Computed values

According to DFT-PBEsol, the (1 0 0) surface of monoclinic ordered Sc$_{0.8}$In$_{0.2}$N (space group C2/m) (d$_{slab}$ = 13.8 Å) has a surface formation energy of 3.3 J/m^2. At the TPSS level, the (0001) surface of α-quartz silica (d$_{slab}$ = 9.1 Å) shows a computed direct gap E$_g$,dir of 4.127 eV. In experiments on bulk SiO2 (P42/mnm), the optical gap is 8.75 eV (single crystal, 290 K, optical absorption threshold). At the PBEsol+D3(BJ) level, the (0 1 0) surface of monoclinic ordered In$_{0.75}$Ga$_{0.25}$N (space group Cm) (d$_{slab}$ = 8.7 Å) (remark: doubtful: it includes the strain energy of another functional's geometry) shows a surface formation energy of 1.7 J/m^2. According to DFT-PBE, the (0 1 0) surface of monoclinic VTaO$_5$ (space group P2$_1$/m) (d$_{slab}$ = 7.5 Å) has a mean nearest-neighbour (NN) spacing of 1.774 Å, a vertical distance between the film's topmost and bottommost nuclei of 6.246 Å and a minimum nearest-neighbour distance of 1.608 Å.